We ran PBE on Mn3Al2Si3O12 in Ia-3d, #230 and found that its bulk modulus is 157 GPa. In experiments on Mn3Al2Si3O12 (Ia-3d), the bulk modulus is 174.2 GPa (spessartine).

When TiAl3-type VPt3 is calculated with RPBE (remark: in its own antiferromagnetic order), the net moment is 0.00 μB/atom. In experiments on it, the saturation moment per atom is 0.025 μB (4.2 K, high-field magnetization to 150 kOe).

We ran optB86b-vdW on inverse spinel MgIn2S4 in Imma, #74 and found that its volume is 22.3 Å³/atom. As measured, MgIn2S4 (Fd-3m) has a volume of 21.80 Å³/atom (diffraction).

When HfAu in P4/nmm is calculated with revPBE+D3, the energy of formation is -0.55 eV/atom.